Calculated properties

L10 MnPd in P4/mmm, #123, +3% uniaxial deformation along [001]
functional: r2SCAN
volume per atom: 14.9 A^3/atom
lab value: unstrained MnPd (P4/mmm): volume 14.84 Å³/atom (diffraction)

rhombohedral ordered Mg0.5Zn0.5Se in R3m, #160
functional: HSE06
calculated lowest direct band-gap energy E_dir: 2.753 eV

MgZn2Se3 in P-4m2
functional: PET-OMAD-S (machine-learned potential)
lowest optical-branch frequency at the BZ center (negative for an imaginary mode): 40.03 cm⁻¹
average κL at 300 K: 10.57 W/(m K)
lattice thermal conductivity perpendicular to the c axis at 300 K: 11.66 W/(m K)
phonon thermal conductivity along the c-axis at 300 K: 8.392 W/(m K)
isotopically pure lattice thermal conductivity κ_pure at 300 K, averaged over x, y and z: 11.00 W/(m K)
lab value: MgZn2Se3 (alloy, P63mc): thermal conductivity 2.287 W/(m K) (295 K, photopyroelectric calorimetry)

monoclinic ordered Sn0.4Ge0.6 in C2/m, #12
functional: HSE06
density of states N(E) averaged over approximately EF ± 0.4 eV: 0.025 states/eV per atom